Simulation summary

compound  symmetry  system  functional  V/N [Å³/atom]  expt.
SnSb  P-6m2  -  DFT-PBE  27.7  SnSb (Fm-3m): volume 28.79 Å³/atom (diffraction)
GePbCSn  P3m1  -  RPBE  26.0  -
KNaMgF$_4$ (potassium sodium magnesium fluoride)  No. 107  -2.4% biaxial strain in the (001) plane  SevenNet-l3i5 (machine-learned potential)  13.9  -
ordered GaAs$_{0.25}$Sb$_{0.75}$  No. 38  -  PBEsol+D3  26.7  -
KBiTi2O6  Fm-3m  at 6 GPa  PBE+SOC  11.7  -
ordered Zr$_{0.5}$Ti$_{0.5}$S$_2$  No. 125  started as P4/nbm  GFN1-xTB (tight binding)  18.5  -
SnGeSi$_2$O$_8$  No. 71  -1% uniaxial strain along [100]  DFT (r2SCAN)  9.2  -
Zr$_2$Mo$_5$CrN$_8$ (zirconium molybdenum chromium nitride)  No. 10  at 3 GPa  vdW-DF2  11.1  -
zinc-blende gallium phosphide  No. 216  -  MACE-MPA-0 (machine-learned potential)  20.9  volume 20.24 Å³/atom (diffraction)
Ba2ZrTiO6  Fm-3m  +2% biaxial strain in the (001) plane  PET-OMat-S (machine-learned potential)  14.5  -
intermetallic Be$_2$CuZnAl$_2$  No. 6  -  DFT-PBE  13.7  -
ZrWAg$_2$S$_4$ (zirconium tungsten silver sulfide)  No. 156  -  PET-OMat-S+D3(BJ) (machine-learned potential)  18.5  -
intermetallic TiWAl$_2$Ru$_2$  No. 44  -  MACE-MPA-0 (machine-learned potential)  14.8  -
LiFeP (lithium iron phosphide)  No. 129  -3% uniaxial strain along [001]  DFT-PBEsol  12.7  -
Se2MoO9  Cmmm  -  PET-OMAD-S (machine-learned potential)  13.0  -
TaMnB$_2$ (tantalum manganese boride)  No. 38  +1.5% biaxial strain in the (010) plane  DFT-PBEsol  9.9  -